Computed values

Crystal; Space group; Method; Result; experimental value
AlIn2Ga9Se12; P31m; PBE+D3(BJ); "density 4.967 g/cc; avg. NN distance r_NN 2.476 Å; lattice constant a 6.596 Å; length of lattice vector c 16.25 Å; mean separation ⟨d⟩ between indium and its 4 closest neighbors 2.625 Å; mean separation ⟨d⟩ between aluminum and its 4 closest neighbors 2.445 Å"; -
Pd3Pt3SiGe2; Pm; DFT-PBEsol; "density 13.46 g/cc; avg. NN distance r_NN 2.466 Å; lattice constant a 6.493 Å; lattice parameter b 3.575 Å; length of lattice vector c 6.566 Å; interaxial angle β in the conventional cell 119.3 °"; -
Ti2GeO6; C222; DFT-PBE; "density 2.536 g/cc; avg. NN distance r_NN 1.784 Å; lattice constant a 5.703 Å; lattice parameter b 9.759 Å; length of lattice vector c 6.221 Å; mean separation ⟨d⟩ between titanium and its 4 closest neighbors 1.818 Å"; -
TiSnP2N6; Imm2; DFT-PBE; "density 3.804 g/cc; avg. NN distance r_NN 1.724 Å; lattice constant a 5.436 Å; lattice parameter b 5.824 Å; length of lattice vector c 8.618 Å; mean separation ⟨d⟩ between titanium and its 5 closest neighbors 1.991 Å"; -
inverse perovskite La3InN; -; DFT-PBEsol; "density 6.976 g/cc; avg. NN distance r_NN 2.742 Å; lattice constant a 5.064 Å; mean separation ⟨d⟩ between lanthanum and its 2 closest neighbors 2.532 Å"; density 6.821 g/cm³ (cubic, calculated from X-ray lattice parameter), a = 5.128 Å
SiGe3; P-4m2; DFT-PBEsol; "density 4.601 g/cc; avg. NN distance r_NN 2.425 Å; mean separation ⟨d⟩ between silicon and its 4 closest neighbors 2.415 Å; mean separation ⟨d⟩ between germanium and its 4 closest neighbors 2.440 Å"; -
HZn2AsO5; P-1; DFT-PBEsol; "density 4.591 g/cc; avg. NN distance r_NN 1.603 Å; lattice constant a 5.580 Å; lattice parameter b 5.799 Å; length of lattice vector c 6.782 Å; mean separation ⟨d⟩ between arsenic and its 4 closest neighbors 1.705 Å"; density 4.595 g/cm³ (paradamite, calculated from X-ray cell), a = 5.638, b = 5.827, c = 6.692 Å (structure refinement, on the paper's own axes)
TaPb2SiGe4; P-42m; DFT-PBE; "density 6.753 g/cc; avg. NN distance r_NN 2.543 Å; lattice constant a 6.153 Å; length of lattice vector c 5.936 Å; mean separation ⟨d⟩ between lead and its 4 closest neighbors 2.787 Å; mean separation ⟨d⟩ between tantalum and its 4 closest neighbors 2.552 Å"; -
Zr2SnGeO8; I-42m; DFT-PBEsol; "density 6.414 g/cc; avg. NN distance r_NN 1.951 Å; lattice constant a 4.992 Å; length of lattice vector c 10.43 Å; mean separation ⟨d⟩ between zirconium and its 4 closest neighbors 2.039 Å; mean separation ⟨d⟩ between tin and its 4 closest neighbors 2.161 Å"; -
Li4Hf2MoWO12; C2; DFT-PBE; "density 5.648 g/cc; avg. NN distance r_NN 1.971 Å; lattice constant a 10.54 Å; lattice parameter b 9.796 Å; length of lattice vector c 5.110 Å; interaxial angle β in the conventional cell 107.2 °"; -
Al2InGaP4; Pm; DFT-r2SCAN; "density 3.469 g/cc; avg. NN distance r_NN 2.384 Å; lattice constant a 6.476 Å; lattice parameter b 3.931 Å; length of lattice vector c 6.814 Å; interaxial angle β in the conventional cell 90.10 °"; -
Bi2ScAlO6; I4/m; DFT-PBEsol; "density 8.296 g/cc; avg. NN distance r_NN 2.020 Å; lattice constant a 5.467 Å; length of lattice vector c 7.847 Å; mean separation ⟨d⟩ between bismuth and its 8 closest neighbors 2.587 Å"; -
NaIn; Pm-3m; DFT-PBE; "density 4.189 g/cc; avg. NN distance r_NN 3.286 Å; mean separation ⟨d⟩ between sodium and its 8 closest neighbors 3.286 Å; mean separation ⟨d⟩ between indium and its 8 closest neighbors 3.286 Å"; NaIn (B32, Fd-3m): density 4.7 g/cm³
thiospinel NiRh2S4; -; DFT-PBE; "density 5.674 g/cc; avg. NN distance r_NN 2.249 Å; lattice constant a 9.724 Å; mean separation ⟨d⟩ between nickel and its 4 closest neighbors 2.196 Å"; a = 9.64 Å (spinel, impure sample)
Al3BN4; Cm; DFT-PBEsol; "density 3.297 g/cc; avg. NN distance r_NN 1.731 Å; lattice constant a 10.86 Å; lattice parameter b 2.990 Å; length of lattice vector c 5.178 Å; interaxial angle β in the conventional cell 117.7 °"; -
Sn2GeW3O15; Cm; DFT-PBEsol; "density 7.187 g/cc; avg. NN distance r_NN 1.903 Å; lattice constant a 12.43 Å; lattice parameter b 7.086 Å; length of lattice vector c 6.984 Å; interaxial angle β in the conventional cell 124.1 °"; -
KLaTi2O6; I-42m; DFT-r2SCAN; "density 5.157 g/cc; avg. NN distance r_NN 2.091 Å; lattice constant a 5.499 Å; length of lattice vector c 7.876 Å; mean separation ⟨d⟩ between titanium and its 6 closest neighbors 1.965 Å"; -
ordered AlP0.75As0.25; I212121; DFT-PBE; "density 2.663 g/cc; avg. NN distance r_NN 2.398 Å; lattice constant a 5.562 Å; lattice parameter b 5.562 Å; length of lattice vector c 22.23 Å; mean separation ⟨d⟩ between aluminum and its 4 closest neighbors 2.408 Å"; -
Al2GaNb3N8; Pm; DFT-PBE; "density 4.367 g/cc; avg. NN distance r_NN 1.913 Å; lattice constant a 8.134 Å; lattice parameter b 3.311 Å; length of lattice vector c 8.205 Å; interaxial angle β in the conventional cell 117.7 °"; -
Bi5SbAs6; Cm; DFT-PBE; "density 7.692 g/cc; avg. NN distance r_NN 2.710 Å; lattice constant a 8.109 Å; lattice parameter b 12.56 Å; length of lattice vector c 7.270 Å; interaxial angle β in the conventional cell 109.6 °"; -
Ga6As2SbP3; Cm; DFT-PBEsol; "density 4.878 g/cc; avg. NN distance r_NN 2.392 Å; lattice constant a 20.59 Å; lattice parameter b 3.964 Å; length of lattice vector c 6.531 Å; interaxial angle β in the conventional cell 90.03 °"; -
CsRbNa2H4O4; Cm; DFT-PBE; "density 2.475 g/cc; avg. NN distance r_NN 1.506 Å; lattice constant a 9.101 Å; lattice parameter b 8.339 Å; length of lattice vector c 6.264 Å; interaxial angle β in the conventional cell 110.3 °"; -
PtPdAl2; P4/mmm; DFT-PBEsol; "density 10.39 g/cc; avg. NN distance r_NN 2.641 Å; mean separation ⟨d⟩ between aluminum and its 12 closest neighbors 2.777 Å"; -
InGa3O6; R3; DFT-PBEsol; "density 6.705 g/cc; avg. NN distance r_NN 1.954 Å; lattice constant a 5.131 Å; length of lattice vector c 13.69 Å; mean separation ⟨d⟩ between indium and its 6 closest neighbors 2.177 Å; mean separation ⟨d⟩ between gallium and its 6 closest neighbors 2.014 Å"; -